First-principles data

* CsCl-type PdCu: PBE (remark: doubtful) density of states within about 0.2 eV of the Fermi energy 0.664 states/eV per atom
* Ga<sub>2</sub>In<sub>2</sub>SeTe<sub>5</sub>, two-dimensional structure: PBEsol (remark: doubtful) E<sub>vac</sub> − E<sub>CBM</sub> 4.1 eV
* PtCuSn<sub>2</sub> [P-3m1], ε<sub>biax</sub> = -0.8% in the (0001) plane: PBE theoretical electronic band gap 0.0 eV
* VO<sub>2</sub> [I4<sub>1</sub>/amd]: PBE density of states within about 0.4 eV of the Fermi energy 0.633 states/eV per atom, electron spin polarization in an energy window around E<sub>F</sub> 96.24 %, maximum site-projected spin moment 1.081 μB, E − E(C2/m) 53.39 meV/atom
* Pb<sub>3</sub>TeO<sub>6</sub> [P2<sub>1</sub>/m]: rev-vdW-DF2 average volume per atom 18 A^3/atom
* Hf<sub>4</sub>TiC<sub>5</sub> [Immm]: PBEsol density of states within about 0.2 eV of the Fermi energy 0.142 states/eV per atom
* TlAg<sub>3</sub>Se<sub>2</sub> [C2/m], ε<sub>biax</sub> = -1.6% in the (001) plane: r²SCAN strain energy E<sub>s</sub> 1.842 meV/atom, average in-plane normal stress (+ tensile, − compressive) -0.776 GPa
* IrSn<sub>2</sub> [Fm-3m], at 3 GPa: PBEsol average volume per atom 21 A^3/atom [lab value: IrSn2 (Fm-3m) at ambient pressure: volume 21.22 Å³/atom (diffraction)]
* Zn<sub>3</sub>STe<sub>2</sub> [P-3m1]: PET-OMAD-S (machine-learned potential) (remark: without LO-TO splitting) highest Γ-point phonon frequency 201 cm-1
* PbCd<sub>3</sub>Te<sub>4</sub> [R3m]: SevenNet-0 (machine-learned potential) average volume per atom 39 A^3/atom
* Sr2NbTiO6 [I4/m]: PBEsol compression modulus 179 GPa
* RuCo<sub>3</sub>GeSi<sub>3</sub> [R3], ε<sub>biax</sub> = +1.5% in the (0001) plane: r²SCAN density of states within about 0.2 eV of the Fermi energy 0.514 states/eV per atom, electron spin polarization in an energy window around E<sub>F</sub> -55.14 %, maximum site-projected spin moment 0.507 μB